Calculated properties

We ran PBE0 on cubic potassium bismuthide [Fm-3m] (+2% uniaxial strain along [110], other dimensions held) and found that its calculated band gap is 1.29 eV. We ran GGA-PBEsol on ordered AlP0.5As0.5 [Cm] (remark: doubtful) and found that its mean electron mass is 0.31 m_e. We ran PBE0@PBE on InGaAl2Sb4 [Pm] and found that its calculated smallest direct gap is 1.497 eV. When Na2CdGe [F-43m] is calculated with LDA, the Poisson's ratio (Hill average) is 0.289, the longitudinal speed of sound in a polycrystal is 3.642 km/s, the transverse speed of sound in a polycrystal is 1.984 km/s and the elastic Debye temperature is 243.2 K. When zirconia [P42/nmc] is calculated with revPBE (remark: without LO-TO splitting), the top optical phonon is 612 cm-1. As measured, ZrO2 (P42/nmc) has a highest zone-centre phonon of 648 cm⁻¹ (tetragonal, powder, Raman spectroscopy). When orthorhombic potassium niobate (started as Amm2) is calculated with HSE06@PBE, the calculated smallest direct gap is 4.913 eV. When rock-salt tantalum carbide (-0.75% uniaxial strain along [111]) is calculated with GGA-PBEsol, the density of states at the Fermi level is 0.319 states/eV per atom, the mean Fermi velocity is 9.628 10⁵ m/s, the energy relative to the unstrained cell is 0.804 meV/atom and the uniaxial stress, positive in tension is -3.215 GPa. We ran PBE+D3 on Cs6CdZnBr10 [I-42m] (+3% biaxial strain in the (001) plane) and found that its calculated band gap is 3.26 eV. When Bi2Ga2Al2S9 [Pbam] is calculated with MACE-MPA-0 (machine-learned potential), the shear modulus (Hill average) is 21.83 GPa, the Young's modulus (Hill average) is 52.89 GPa, the Poisson's ratio (Hill average) is 0.211, the longitudinal speed of sound in a polycrystal is 3.760 km/s, the transverse speed of sound in a polycrystal is 2.275 km/s and the elastic Debye temperature is 260.9 K. We ran LDA on NbWMo2S8 [Pmm2] (+3% shear strain between [100] and [001]) and found that its calculated band gap is 0.00 eV. We ran GGA-PBEsol on CuAu-I ordered InGaAs2 [P-4m2] (+2% uniaxial strain along [110]) and found that its lattice constant a is 4.173 Å, its lattice constant c is 5.863 Å, its density is 5.440 g/cm³, its mean distance to the nearest neighbour is 2.518 Å, its shortest distance from Ga to its first shell of neighbours is 2.485 Å and its longest distance from Ga to its first shell of neighbours is 2.485 Å. When Sn2ZrTiO6 [Amm2] (+0.75% biaxial strain in the (001) plane) is calculated with GGA-PBE, the energy relative to the unstrained cell is 1.067 meV/atom and the mean in-plane stress, positive in tension is 1.788 GPa. We ran PBE+D3(BJ) on Hf2ZrTiS8 [P2/m] (+3.38% shear strain between [010] and [001]) and found that its calculated smallest direct gap is 0.305 eV. When rhombohedral bismuth ferrite is calculated with GGA-PBEsol (remark: doubtful), the mean electron mass is 4.48 m_e. When Co4Al3Fe [Im-3m] is calculated with GGA-PBE, the volume is 11.6 Å³/atom. When Zn3PAs [Cmme] is calculated with r²SCAN, the longest distance from P to its first shell of neighbours is 2.456 Å.